[GW (G₀W₀@LDA)] HfSSe (P2/m, No. 10), uniaxial [001] strain of +1%, laterally clamped: calculated band gap = 0.97 eV
[r2SCAN] ThCr2Si2-type YIr2Si2, P = 6 GPa: calculated band gap = 0.00 eV [measured: YIr2Si2 (P4/nmm) at ambient pressure: band gap = 0 eV (a metal, no gap)]
[GW (G₀W₀@PBE)] Al6PAs5 (P3m1, No. 156): calculated band gap = 2.02 eV
[r2SCAN+rVV10] tetragonal barium dioxide (I4/mmm, No. 139): calculated band gap = 2.63 eV
[PBE] rutile FeF2 (P42/mnm) (remark: doubtful: it relaxed to a cell whose proportions differ from the given one's by over 8%): calculated band gap = 0.40 eV
[r2SCAN] Pb2HfSnO6 (P4/mmm, No. 123), at the lattice parameters of Pb2TiSnO6: calculated band gap = 3.07 eV
[PBE] ordered In0.75Ga0.25Sb0.75As0.25 (Amm2, No. 38): calculated band gap = 0.00 eV
[PBE] Au3AgCu4Sn4 (Amm2, No. 38): calculated band gap = 0.00 eV